[rev-vdW-DF2] Ti2Ga (P63/mmc): local spin moment on Ti = 0.00 μ_B
[RPBE] K2Cd(CN)4 (Fd-3m): C33 = 17.7 GPa, C44 = 3.3 GPa, C66 = 3.3 GPa
[PBEsol, harmonic, on the crystal relaxed again in that] Aurivillius-phase SrBi2Nb2O9 (Cmc2_1) (remark: without LO-TO splitting): highest-frequency Γ mode without LO–TO splitting = 870 cm-1
[LDA] Rb2ZrF6 (P-3m1): calculated band-gap energy = 6.98 eV
[r2SCAN] Cs2CrO4 (Pnma): atomisation energy per atom = 4.48 eV/atom
[PBE+D3] Cs2In2(Te4O10)(TeO3)2 (P-1): E_form = -1.31 eV/atom
[r2SCAN] 9R-BaRuO3 (remark: without LO-TO splitting): highest-frequency Γ mode without LO–TO splitting = 639 cm-1 [experiment: highest zone-centre phonon 625 cm⁻¹ (9-layer polytype, single crystal, 300 K, Raman scattering)]
[PET-OMat (a learned potential that was trained on PBE), at its own relaxed structure and not DFT's] CdCl2-type NiCl2: E_form = -0.62 eV/atom [experiment: formation enthalpy -305.5 kJ/mol (CdCl2 type)]